HSE06 predicts that ordered In0.5Al0.5P0.5As0.5 [R3m] (at 3 GPa) has a theoretical energy gap of 2.1 eV.
PBEsol gives Nb2CuAg3 [P-6m2] an electronic density of states near the Fermi level (within about 0.4 eV) of 0.392 states/eV per atom, a Hill shear modulus of 72.87 GPa, an E_VRH of 190.5 GPa, a highest phonon frequency at q = 0 for the cell used in the calculation of 231.8 cm-1, a ΔE_mix vs. P6/mmm NbCu2 and P6/mmm NbAg2 of 34.53 meV atom⁻¹ and a Hill-averaged Poisson ratio of 0.307.
HSE06 gives Hf2PtSi2 [Immm] an electronic density of states near the Fermi level (within about 0.2 eV) of 0.379 states/eV per atom, a Hill shear modulus of 107.3 GPa, an E_VRH of 269.8 GPa, a Hill-averaged Poisson ratio of 0.257, a polycrystalline longitudinal elastic wave velocity vl of 5.171 km/s and a polycrystalline shear wave velocity of 2.960 km/s.
PBEsol gives Au5Cd [P-62m] an average volume per atom of 17 Å³/atom.
As measured, unstrained Cu2ZnGeSe4 (phase not stated) has a band gap of 1.6 eV (direct). HSE06 predicts that stannite Cu2ZnGeSe4 (-1% biaxial strain in the (001) plane) has a theoretical energy gap of 0.9 eV.
PET-OMat-S (machine-learned potential) predicts that ScLaInSn [F-43m] (remark: doubtful: the cell is unstable against strain in DFT) has a stiffness matrix element C11 of 47.06 GPa, a stiffness matrix element C12 of 57.37 GPa and a stiffness matrix element C44 of 20.52 GPa.
r²SCAN gives MgLa2O4 [Cmce] an average volume per atom of 14 Å³/atom.
PBEsol gives Ti3Mo3N4 [P4mm] an average volume per atom of 11 Å³/atom.
PET-MAD-S 1.6+D3(BJ) (machine-learned potential) predicts that Zn2SeTe [P3m1] (at 1 GPa) has a lowest zone-center optical phonon frequency (negative if imaginary) of 29.33 cm-1.
BEEF-vdW gives rhombohedral MoS2 (+3% uniaxial strain along [11-20], other dimensions held) a lowest zone-center optical phonon frequency (negative if imaginary) of 266.5 cm-1.
Experiment gives HfPt3 (P63/mmc) a volume of 15.83 Å³/atom (diffraction). LDA predicts that L12 HfPt3 [Pm-3m] has an average volume per atom of 15 Å³/atom.
PBEsol predicts that ordered Ba0.5Ca0.5AgTeF [P4mm] (at 2 GPa) has a lowest zone-center optical phonon frequency (negative if imaginary) of 56.04 cm-1, an average ε∞ of 6.944 and a n_avg (long-wavelength limit, mean over directions) of 2.635.
mBEEF predicts that RuRh2Pd [P4/mmm] has an average volume per atom of 14 Å³/atom.
LAK gives MgScNS [P4/mmm] a theoretical energy gap of 1.2 eV.
r²SCAN gives Pb4AsI5 [C2/m] a conduction-band effective mass of 0.21 m_e.
r²SCAN gives Al3B2P5 [Imm2] a unit cell dimension a of 3.573 Å, a lattice constant b of 18.40 Å, a lattice parameter c of 5.077 Å, a ρ_calc of 2.561 g/cm3 and a ⟨dNN⟩ of 2.124 Å.